Calculated properties

Compound, Symmetry, Case, Theory, Remark, Result, experiment
HfZrS4, P-3m1, -, r2SCAN+D3(BJ), -, computed E_g 1.18 eV, -
orthorhombic VMoGeSi₃, Amm2, at 3 gigapascals, PET-OMAD-S (machine-learned potential), -, volume per atom 13.1 Å3/atom, -
hexagonal copper indium sulfide, P6₃/mmc, -, SevenNet-l3i5 (machine-learned potential), without LO-TO splitting, maximum zone-center phonon frequency (no LO-TO splitting) 428 cm^-1, CuInS2 (I-42d): highest zone-centre phonon = 328 cm⁻¹ (infrared spectroscopy)
orthorhombic Ga₃PAsSb, Imm2, "+2.4% [001] uniaxial strain, lateral dimensions fixed", GLLB-SC, -, CBM effective mass 0.04 mₑ, -
monoclinic Co₄NiRuCu₂, P2/m, -, LDA, -, enthalpy of formation 0.20 eV atom⁻¹, -
monoclinic Si₅GeN₈, Pm, +1.5% uniaxial strain parallel to [100], PET-MAD-S 1.6 (machine-learned potential), -, volume per atom 10.8 Å3/atom, -
monoclinic Hg₄SeTe₂S, Pm, "Pm site ordering, fraction of unlike pairs = 62%", PBE+D3, -, volume per atom 31.6 Å3/atom, -
tetragonal InGaN₂, P4̄m2, -2% uniaxial strain parallel to [100], GGA-PBEsol, -, volume per atom 13.2 Å3/atom, -
YAlSi2O7, C2/m, -, BLYP, -, computed E_g 4.70 eV, -
SnF4, I4/mmm, -, SCAN, -, computed E_g 4.03 eV, -
trigonal Hg₃Se₂Te, P3m1, -, PET-OMat-S (machine-learned potential), -, enthalpy of formation -0.17 eV atom⁻¹, -
titanium dioxide(B), -, +0.8% equibiaxial strain in (001), GGA-PBEsol, -, strain energy E_s 1.634 meV atom⁻¹; mean in-plane normal stress in the tension-positive convention 2.853 GPa, -
orthorhombic TaW₃Mo₂, Amm2, shear strain of +4.5% between the [100] and [001] directions, r²SCAN, -, average nearest-neighbor distance 2.682 Å; shortest W–X distance (X in the first shell) 2.668 Å; longest W–X distance (X = first-shell neighbor) 3.211 Å, -
cubic potassium fluoride, Fm3̄m, +3.6% equibiaxial strain in (111), GGA-PBE, -, static relative permittivity 7.3, "unstrained KF (NaCl type, Fm-3m): static permittivity = 5.5 (infrared reflectivity oscillator fit)"
Cu2GaAlO4, P2/m, at 7.5 GPa, PBE+D3, -, computed E_g 1.36 eV, "CuAl0.5Ga0.5O2 (alloy, R-3m) at ambient pressure: band gap = 2.84 eV (optical absorption)"
orthorhombic Cs₂GdAu₇, Cmcm, -, PBE+U, -, magnetic moment 0.72 μB per atom, -
tetragonal In₂AlSb₃, I4̄m2, +1% equibiaxial strain in (001), r²SCAN, -, lattice constant a 4.592 Å; c-axis lattice parameter 19.07 Å; mass density 5.134 g/cm³; average nearest-neighbor distance 2.772 Å; shortest Al–X distance (X in the first shell) 2.717 Å; longest Al–X distance (X = first-shell neighbor) 2.717 Å, -
orthorhombic NdCoAs, Pnma, -, GGA-PBE, -, lattice constant a 7.111 Å; b lattice parameter 4.255 Å; c-axis lattice parameter 7.477 Å, -
γ-CuBr, F-43m, -, LDA, -, computed E_g (direct) 0.242 eV, "band gap = 3.07 eV (zinc blende, 0 K, direct)"
Zr₂P₂ClBr, -, "two-dimensional crystal, strained +1% along both in-plane axes", GGA-PBEsol, -, strain energy E_s 0.444 meV atom⁻¹; avg. in-plane σ_2D (tension > 0) 0.648 N/m, -
ZrTiCr2N4, P2/m, -, r²SCAN, doubtful: it includes the strain energy of another functional's geometry, enthalpy of formation -1.34 eV atom⁻¹, -
orthorhombic PdAuSn₈, C222, +0.75% equibiaxial strain in (001), GGA-PBE, -, longest Au–X distance (X = first-shell neighbor) 2.946 Å; out-of-plane strain normal to (001) -0.714 %, -
MgZn4S5, R3m, at 16 GPa, mBJ, -, CBM effective mass 0.45 mₑ, -
orthorhombic Sn₅Ge, F222, -1% equibiaxial strain in (001), GGA-PBEsol, -, lattice constant a 3.083 Å; b lattice parameter 7.979 Å; c-axis lattice parameter 24.51 Å; mass density 7.338 g/cm³; average nearest-neighbor distance 2.920 Å; shortest Ge–X distance (X in the first shell) 2.833 Å, -
orthorhombic SnGeSi₂O₈, Cmm2, +0.8% equibiaxial strain in (100), SevenNet-l3i5 (machine-learned potential), -, strain energy E_s 2.229 meV atom⁻¹; mean in-plane normal stress in the tension-positive convention 4.643 GPa, -
rhombohedral CoNi₂TeO₆, R3, shear strain of +4.5% between the [112̄0] and [0001] directions, GGA-PBEsol, -, largest local magnetic moment (spin contribution) 2.484 Bohr magnetons, -
monoclinic Cd₂SSe, C2, -, PET-OMAD-S (machine-learned potential), -, volume per atom 26.4 Å3/atom, -
trigonal Ge₂Bi₂O₅, P3̄m1, -, LDA, -, average DOS within approximately ±0.2 eV of the Fermi level 0.088 states/eV per atom, -
D03 Fe₃Ga, -, in the ferromagnetic phase, LDA (VWN), -, average DOS within approximately ±0.4 eV of the Fermi level 1.020 states/eV per atom; spin polarization ratio near the Fermi energy -19.50 %; largest local magnetic moment (spin contribution) 2.346 Bohr magnetons, Fe3Ga (Fm-3m): ordered moment = 1.7 μB (for Fe)
CoNiO2, P2/m, +1.6% biaxial strain in the (100) plane, GGA-PBE, -, magnetic moment 0.00 μB per atom, -
hexagonal MoAsBr, P6̄m2, -, WC, -, computed E_g 0.00 eV, -
t-hafnium oxide, -, +1% uniaxial strain parallel to [001], PET-OMat-S (machine-learned potential), without LO-TO splitting, maximum zone-center phonon frequency (no LO-TO splitting) 659 cm^-1, "unstrained HfO2 (monoclinic, P21/c): highest zone-centre phonon = 774 cm⁻¹ (highest Raman-active mode, Raman spectroscopy)"